Calculations on triclinic AgGaGeSeS3 [P1] with PET-OMat-S+D3(BJ) (machine-learned potential) yield an average volume per atom of 22.8 Å³/atom.
Calculations on monoclinic lutetium pyrosilicate [C2/m] with PBE0-1/3 yield a theoretical electronic band gap of 8.11 eV. When Lu2Si2O7 (C2/m) is measured, the optical gap is 7.15 eV (10 K, exciton peak in synchrotron VUV luminescence excitation).
With GGA-PBEsol, we obtain for trigonal TaNbVN3 [P3] an average volume per atom of 10.5 Å³/atom.
With r²SCAN, we obtain for monoclinic Sn3PbS2Se2 [C2/m] an E_form of -0.47 eV atom⁻¹.
With LDA, we obtain for tetragonal MgWPd6 [P4/mmm] a mean density of states in a window of roughly ±0.2 eV centred on E_F of 0.368 states/eV per atom.
With HSE, we obtain for InAl3P3As [P3m1] (on the lattice of InAl3P3Sb) a theoretical electronic band gap of 2.16 eV.
With MS2, we obtain for CaZn2GaAl [Imm2] a mean density of states in a window of roughly ±0.2 eV centred on E_F of 0.358 states/eV per atom.
With GGA-PBEsol, we obtain for hexagonal TiVWN3 [P-6] a K_0 of 352 GPa.
With HSE, we obtain for tetragonal CuRh2 [I4/mmm] an E_form of 0.08 eV atom⁻¹.
Calculations on CuAu-I-type PtMn (uniaxial strain ε = -1.6% along [001]) with GGA-PBEsol (remark: doubtful: the run may have ended in a false, metastable or unconverged electronic or spin state) yield a mean density of states in a window of roughly ±0.4 eV centred on E_F of 0.628 states/eV per atom, a highest zone-center phonon frequency of the computed cell of 241.4 1/cm and a largest on-site spin moment of 3.506 μ_B. Experimentally, unstrained PtMn (P4/mmm) has an ordered moment of 4.3 μB (for Mn, neutron diffraction).
Calculations on cubic ZrFe4Pd [F-43m] with WC yield a theoretical electronic band gap of 0.00 eV.
Calculations on monoclinic MgY2F8 [C2/m] ([010] axis strained by +3%, remaining dimensions unchanged) with revPBE0 yield a theoretical lowest direct bandgap of 10.42 eV.
With HSE, we obtain for monoclinic KNa2TlBrCl3 [Pm] (+3% (001) biaxial strain, out-of-plane dimension fixed) a theoretical electronic band gap of 4.63 eV.
Calculations on orthorhombic Sr2Mg2HfScAu4 [C222] with GGA-PBEsol yield an E_form of -0.52 eV atom⁻¹.
With r²SCAN, we obtain for monoclinic Sn2OBr2 [C2/m] an electron effective mass m* of 0.53 m0.
Calculations on monoclinic InAsS [P2_1/m] (uniaxial strain ε = +2.4% along [100]) with HSE yield a theoretical electronic band gap of 0.00 eV.
With LDA, we obtain for trigonal La4Sb2S3 [P-3m1] an electron effective mass m* of 0.60 m0.
Calculations on monoclinic CSi2Ge2 [Cm] with GGA-PBEsol yield a mean density of states in a window of roughly ±0.2 eV centred on E_F of 0.075 states/eV per atom.
With GGA-PBEsol, we obtain for PdPtH6 [R-3] (-0.8% biaxial strain in the (10-10) plane) a lowest optical phonon frequency at Γ (imaginary shown as negative) of 102.6 1/cm.
Calculations on rhombohedral NaLaSn2O6 [R3] (lattice fixed to that of NaLaTi2O6) with SevenNet-l3i5 (machine-learned potential) yield a lowest optical phonon frequency at Γ (imaginary shown as negative) of -28.62 1/cm.
Calculations on LaGaOSeS [P21/m] with HSE yield an isotropic shear modulus μ (Hill approximation) of 36.20 GPa, a VRH Young's modulus of 94.04 GPa, a highest zone-center phonon frequency of the computed cell of 689.8 1/cm, a mixing enthalpy with respect to Pbcm LaGaOS2 and Pbcm LaGaOSe2 of 7.842 meV/atom, a Poisson's ratio (Voigt–Reuss–Hill average) of 0.299 and a polycrystalline longitudinal sound velocity of 4.684 km/s.
Calculations on monoclinic SrCa5O6 [C2/m] with PET-OMat-S (machine-learned potential) yield an average volume per atom of 14.8 Å³/atom.
With r²SCAN, we obtain for Ba4Zn [I4/m] an E_form of -0.08 eV atom⁻¹.
Calculations on monoclinic Sr2MgAlIn2 [Cm] with PET-OMAD-S (machine-learned potential) yield a lowest optical phonon frequency at Γ (imaginary shown as negative) of 50.00 1/cm.